Computed values

ScIn2Ga2N5 (space group Imm2) by BEEF-vdW => volume 14.1 Å3/atom
eta-Ti$_{3}$N$_{2}$, 5 GPa by LDA => volume 10.5 Å3/atom
thortveitite (scandium disilicate) (space group C2/m, no. 12), under biaxial strain of +1.5% in the (100) plane by PET-OMat-S (machine-learned potential) => volume 12.0 Å3/atom [experimental value: unstrained Sc2Si2O7 (C2/m): volume = 11.47 Å³/atom (diffraction)]
La1 Mo2 O12 Y5 (space group P1, no. 1) by r²SCAN => volume 14.5 Å3/atom
L12 TiRh$_{3}$ by vdW-DF3-opt2 => volume 14.0 Å3/atom [experimental value: volume = 13.96 Å³/atom (diffraction)]
Mo4 Nb3 Ru2 (space group P$\bar{3}$m1, no. 164) by r²SCAN => volume 15.9 Å3/atom
Cu1 K1 Li4 O2 Se1 (space group P4/mmm, no. 123) by vdW-DF3-opt1 => volume 16.3 Å3/atom
Au1 Ca2 Pd3 (space group R$\bar{3}$m, no. 166) by vdW-DF-C09 => volume 18.8 Å3/atom
Na2 Ni1 O4 Zn1 (space group P2/m, no. 10), under uniaxial strain of +1.2% in the [100] direction by GGA-PBEsol => volume 10.2 Å3/atom
LuPdAs (space group Pnma) by GGA-PBEsol => volume 17.8 Å3/atom
BaAl$_{2}$O$_{4}$ (barium aluminate) (space group C2, no. 5), under uniaxial strain of -1.2% in the [001] direction by GGA-PBEsol => volume 14.8 Å3/atom [experimental value: unstrained BaAl2O4 (P6322): volume = 14.82 Å³/atom (diffraction)]
GeSi3 (space group P2/m) by optPBE-vdW => volume 21.3 Å3/atom